{"compound": "lithium copper mercury iodide LiCuHgI4", "space_group": "P222, orthorhombic", "method": "MACE-MPA-0 (machine-learned potential)", "volume per atom [Å³/atom]": 37.3}
{"compound": "Ag-Au-Cu-Sn compound AgAuCuSn", "space_group": "P3m1, trigonal", "method": "PET-OMAD-S (machine-learned potential)", "elastic modulus C11 [GPa]": 91.65, "elastic modulus C12 [GPa]": 97.06, "elastic modulus C13 [GPa]": 77.84, "elastic modulus C33 [GPa]": 151.8, "elastic modulus C44 [GPa]": 29.49}
{"compound": "scandium aluminum nitride Sc2AlN3", "space_group": "Immm, orthorhombic", "system": "+3% (001) biaxial strain", "method": "GW (G0W0 from PBE)", "calculated electronic band gap [eV]": 1.54}
{"compound": "BiVTe4", "space_group": "Pmn21", "method": "PBE+D3(BJ)", "ΔHf [eV per atom]": -0.14}
{"compound": "lead cadmium fluoride PbCdF4", "space_group": "P4/mmm, tetragonal", "system": "uniaxial [110] strain of +1.5%", "method": "PW91", "directional harmonic mean hole mass ⟨1/mh*⟩⁻¹ [mₑ]": 2.407}
{"compound": "AlInPAs", "space_group": "R3m, rhombohedral", "system": "+1% (0001) biaxial strain", "method": "WC", "calculated Eg (direct) [eV]": 0.694}
{"compound": "tantalum oxide Ta2O5", "space_group": "Pmm2, orthorhombic", "measured": "Ta2O5 (phase not stated): formation enthalpy = -489 kcal/mol, or -3.029 eV/atom (298 K)", "method": "DFT-PBE", "remark": "doubtful: it includes the strain energy of another functional's geometry", "ΔHf [eV per atom]": -2.77}
{"compound": "MgSiO3", "space_group": "Imm2, orthorhombic", "measured": "MgSiO3 (enstatite, Pbca): band gap = 8.8 eV (300 K, normal-incidence specular reflectance)", "method": "DFT-HSE06", "calculated electronic band gap [eV]": 6.61}
{"compound": "sodium nickel zirconium fluoride NaNiZrF7", "space_group": "Cmcm, orthorhombic", "method": "DFT-r2SCAN", "total magnetic moment per atom [μ_B/atom]": 0.20}
{"compound": "ZrTi3O8", "space_group": "Cm", "system": "+2.4% biaxial strain in the (100) plane", "method": "DFT (LDA)", "remark": "doubtful", "directional harmonic mean hole mass ⟨1/mh*⟩⁻¹ [mₑ]": 5.237}
{"compound": "high quartz (SiO2)", "measured": "SiO2 (phase not stated): band gap = 8.8 eV", "method": "DFT-r2SCAN", "calculated electronic band gap [eV]": 6.04}
{"compound": "AlV3O6", "space_group": "Pm", "method": "DFT-PBE", "electronic density of states near the Fermi level (within about 0.2 eV) [states/eV per atom]": 0.487, "DOS spin polarization near EF [%]": 67.19, "largest on-site spin moment [μ_B]": 2.115}
{"compound": "lutetium tantalum oxide LuTaO4", "space_group": "P2/c, monoclinic", "measured": "volume = 11.92 Å³/atom (diffraction)", "method": "SevenNet-l3i5 (machine-learned potential)", "volume per atom [Å³/atom]": 12.6}
{"compound": "hafnium tungsten molybdenum nitride Hf2WMoN4", "space_group": "P4mm, tetragonal", "method": "DFT-PBE", "electronic density of states near the Fermi level (within about 0.2 eV) [states/eV per atom]": 0.543}
{"compound": "Al2GaBAs4", "space_group": "Cm, monoclinic", "method": "DFT-PBE", "volume per atom [Å³/atom]": 21.6}
{"compound": "2H-SiC", "system": "uniaxial [0001] strain of -1%", "measured": "unstrained SiC (phase not stated): hole mass = 1 m_e", "method": "DFT-r2SCAN", "directional harmonic mean hole mass ⟨1/mh*⟩⁻¹ [mₑ]": 0.595, "strain-induced change in total energy [meV/atom]": 1.894, "longitudinal stress in uniaxial tension (+) or compression (−) [GPa]": -5.800}
{"compound": "perovskite VSrO3", "measured": "a = 3.85 Å (polycrystal, 80% dense, 295 K, powder X-ray diffraction)", "method": "DFT-PBE", "D_calc [g/cm^3]": 5.390, "average nearest-neighbor distance ⟨dNN⟩ [Å]": 2.089, "a [Å]": 3.859, "average distance from the V site to its 6 nearest neighbors [Å]": 1.930}
{"compound": "Mn-Fe-Ga compound MnFeGa2", "space_group": "P4/mmm, tetragonal", "method": "PET-OMat-S (machine-learned potential)", "wavenumber of the lowest-lying optical phonon at the Brillouin zone centre (negative if imaginary) [1/cm]": 117.9}
{"compound": "γ''-FeN", "system": "uniaxial [110] strain of +1.6%", "method": "DFT-r2SCAN", "electronic density of states near the Fermi level (within about 0.2 eV) [states/eV per atom]": 0.543, "average Fermi velocity [10⁵ m/s]": 4.105}
{"compound": "wurtzite ZnO", "system": "+2% strain along the [11-20] axis, no transverse cell relaxation", "method": "DFT-PBE", "average nearest-neighbor distance ⟨dNN⟩ [Å]": 2.016, "minimum distance from Zn to its nearest neighbors [Å]": 2.016, "longest Zn bond length in the first coordination shell [Å]": 2.024}
{"compound": "Mo2W2S3Se5", "space_group": "Pm, monoclinic", "system": "-1.2% (001) biaxial strain", "method": "PBE+D3(BJ)", "calculated electronic band gap [eV]": 0.77}
{"compound": "hexagonal LaCl3", "measured": "static permittivity = 8.45 (hexagonal, single crystal, in the basal plane, 293 K, IR reststrahlen reflection fit)", "method": "DFT-PBE", "static εr": 10.2}
{"compound": "Sn2SbS2Cl3", "space_group": "Cmc21, orthorhombic", "method": "rev-vdW-DF2", "electron effective mass [mₑ]": 0.43}
{"compound": "Ga4P3As", "space_group": "Cm, monoclinic", "system": "uniaxial [010] strain of +1.5%", "method": "DFT-PBE", "calculated Eg (direct) [eV]": 1.054}